Computed values

According to r2SCAN, ZnMg4O5 (I4/m) has a computed band gap of 4.11 eV. According to HISS, Sn2CdPbSe4 (P2/m) (+0.75% uniaxial strain along [100]) has an energy relative to the unstrained cell of 0.264 meV/atom and a uniaxial stress, positive in tension of 0.428 GPa. According to optPBE-vdW, GaTlLa4Mg2N2 (I4/mmm) has a volume of 23.6 Å³ per atom. At the HSE03 level, Ba3P2O2S6 (P-3m1) shows a computed band gap of 2.90 eV. At the PBEsol level, L12 Zn3Ti shows a volume of 14.3 Å³ per atom. As measured, Zn3Ti (Pm-3m) has a volume of 15.20 Å³/atom (diffraction). At the HSE06 level, Cd4Mg2TeSSe4 (C2/m) (-1.5% biaxial strain in the (001) plane) shows a computed smallest direct gap of 0.470 eV, an energy relative to the unstrained cell of 3.905 meV/atom and a mean in-plane stress, positive in tension of -1.880 GPa. According to AM05+SOC, Fe7Mn (Fm-3m) has a computed band gap of 0.00 eV. According to LDA, MgGeAs2O8 (C2/m) (remark: doubtful: it includes the strain energy of another functional's geometry) has a formation energy of -1.83 eV per atom. At the LAK level, ZrCdNa2O4 (I-4) (remark: doubtful: it includes the strain energy of another functional's geometry) shows a formation energy of -2.39 eV per atom. According to HSE06, RbK3Ge2As4 (Cm) (+2% uniaxial strain along [100], other dimensions held) has a computed band gap of 1.59 eV. At the r2SCAN level, orthorhombic WP (+4.5% biaxial strain in the (001) plane, other dimensions held) shows a mean distance to the nearest neighbour of 2.489 Å, a shortest distance from W to its first shell of neighbours of 2.489 Å and a longest distance from W to its first shell of neighbours of 2.640 Å. At the HSE06 level, Bi2Al5AsSb2 (R3m) shows a computed smallest direct gap of 0.559 eV and a hole mass (harmonic mean over directions) of 0.135 m_e. According to BEEF-vdW, Ca3InO (Pm-3m) has a lowest optical phonon at the zone centre (negative if imaginary) of 105.5 cm⁻¹. According to optPBE-vdW, WNbSSe3 (P3m1) has a lowest optical phonon at the zone centre (negative if imaginary) of 18.07 cm⁻¹. At the N12 level, AlGa2As3 (I-4m2) (+2% biaxial strain in the (001) plane, other dimensions held) shows a computed band gap of 0.60 eV. According to MACE-MPA-0 (machine-learned potential), CuNiTe (P4/nmm) has a shear modulus (Hill average) of 16.87 GPa, a Young's modulus (Hill average) of 46.73 GPa, an elastic constant C11 of 108.2 GPa, an elastic constant C12 of 37.89 GPa, an elastic constant C13 of 52.22 GPa and an elastic constant C33 of 109.7 GPa. According to LDA, SnGaKS4 (I-4) (-0.75% biaxial strain in the (001) plane) has a volume of 26.1 Å³ per atom. At the PBEsol level, Sn2GaAgBa (I-4m2) shows a lowest optical phonon at the zone centre (negative if imaginary) of -41.40 cm⁻¹. According to PBEsol, MgHgBeTe3 (Imm2) has a hole mass (harmonic mean over directions) of 0.226 m_e, a shear modulus (Hill average) of 16.55 GPa, a Young's modulus (Hill average) of 44.20 GPa, a Poisson's ratio (Hill average) of 0.336 and a longitudinal speed of sound in a polycrystal of 3.406 km/s. At the HSEsol level, CuMnSe2 (P-4m2) shows a largest spin moment on one atom of 4.239 μB. According to LDA, LaHTeSe (Pm) has a formation energy of -1.06 eV per atom. According to r2SCAN, Sn3ZrO8 (Pmmm) has a formation energy of -2.32 eV per atom. At the HSE06 level, Cu2AgIr (P2/m) (remark: doubtful: it includes the strain energy of another functional's geometry) shows a formation energy of 0.25 eV per atom. At the PBEsol level, VTaNbC3 (P-3m1) shows a formation energy of -0.58 eV per atom. At the LC-ωPBE level, AlGaN2 (Pmn21) shows a computed band gap of 9.85 eV. At the r2SCAN+rVV10 level, GaV5 (Cmmm) shows a density of states within about 0.2 eV of the Fermi level of 0.958 states/eV per atom. At the PBEsol level, chalcopyrite MgSiAs2 shows a volume of 23.4 Å³ per atom. At the PBEsol level, MoNb2Zr3N6 (P3m1) shows a formation energy of -1.38 eV per atom. At the PBEsol level, Al2NiPd3La2 (P3m1) shows a bulk modulus of 91 GPa. According to sX-LDA, half-Heusler ScPtSb (F-43m) has a volume of 20.4 Å³ per atom. At the HSE06 level, AlIn2NAs2 (P3m1) (remark: doubtful: it includes the strain energy of another functional's geometry) shows a formation energy of -0.14 eV per atom. According to TASK, Mg3PCl3 (Pm-3m) (remark: doubtful) has a hole mass (harmonic mean over directions) of 0.760 m_e.